How well do first-principles methods describe rhombohedral BaCeO3 (R-3c)?

Lattice constant c
- calculated, r2SCAN: 15.11 Å
- expt.: 15.3 Å (diffraction)

Lattice constant a
- calculated, r2SCAN: 6.27 Å
- expt.: 6.262 Å (diffraction)

Volume
- calculated, r²SCANh: 17.03 Å³/atom
- calculated, MACE-MPA-0 (machine-learned potential): 17.52 Å³/atom
- calculated, r²SCAN+rVV10: 16.99 Å³/atom
- calculated, PBEsol: 16.77 Å³/atom
- calculated, PBE: 17.45 Å³/atom
- calculated, r2SCAN: 17.17 Å³/atom
- calculated, HSE06+D3: 16.48 Å³/atom
- calculated, r²SCAN+U: 17.17 Å³/atom
- expt.: 17.32 Å³/atom (diffraction)